Simulation summary

According to HSE06, PbBr2 (space group Cmce) (remark: doubtful: a label or description may not fit the structure that was computed) has a calculated band gap of 3.37 eV. In the lab, PbBr2 (Pnma) shows an optical gap of 3.97 eV (8 K, polarized reflectance). According to rev-vdW-DF2, a freestanding sheet of α-SnO (layer number N = 1) has an electron affinity of 2.57 eV. As measured, SnO (P4/nmm) has an electron affinity of 3.8 eV (printed film about 4 nm thick, UPS). At the PET-OMAD-S (machine-learned potential) level, hexagonal close-packed K shows a volume of 71.0 Å³ per atom. Experiment gives K (Im-3m) a volume of 71.77 Å³/atom (66 K, diffraction). According to PBEsol, Cs2SnGeCl6 (space group P4/mmm) has a calculated band gap of 0.21 eV. According to PBEsol, stannite Cu2MnSnS4 has a lattice constant a of 5.418 Å and a lattice constant c of 10.69 Å. Experiment gives it a = 5.514, c = 10.789 Å (single crystal, 15.2 K, single-crystal neutron diffraction). According to LDA, a (001) slab of C2/c clinoferrosilite (FeSiO3) (5.0 Å slab) has a calculated band gap of 0.30 eV. According to PBEsol, the (11-20) surface of Zn2SSe (space group R3m) (3.9 Å film) has an ionization potential of 5.93 eV. At the HSE06@PBE level, MgO (space group Fm-3m) shows a calculated band gap of 6.24 eV. Measurements on it find a band gap of 7.8 eV (rock-salt, approximate). At the LDA level, a neutral vacant P site (VP) in In2NP (space group R3m) (cell size N_atoms = 28) (remark: doubtful: the average over energy may be far from the value at the Fermi level itself, and can even change the other way) shows a density of states within about 0.4 eV of the Fermi level of 0.091 states/eV per atom. According to PBE, CdZnAsI (11-20) (space group R3m) (8.9 Å slab) has an electron affinity of 3.80 eV. According to HSE06@PBE, B2PN (space group Pmc21) has a calculated band gap of 1.68 eV. According to r2SCAN, ordered In0.5Ga0.5N (11-20) (space group R-3m) (9.4 Å slab) has a mean distance to the nearest neighbour of 2.029 Å, a distance between the film's outermost nuclei of 8.428 Å and a shortest distance between two atoms of 1.924 Å.